First-principles data

crystal, symmetry, system, method, cell volume per atom [Å³ per atom], experimental value
wurtzite cadmium telluride, -, -, GGA-PBE, 36.4, CdTe (F-43m): volume 34.01 Å³/atom (diffraction)
D03 Fe3Ni, -, under 3 GPa, CHGNet 0.3.0 (machine-learned potential), 11.3, -
ordered In0.5Ga0.5AlO3, R3, under 2.5 GPa, MACE-MPA-0 (machine-learned potential), 9.9, -
lead bromide (PbBr2), Cmce, -, optB86b-vdW, 35.6, PbBr2 (Pnma): volume 30.34 Å³/atom (diffraction)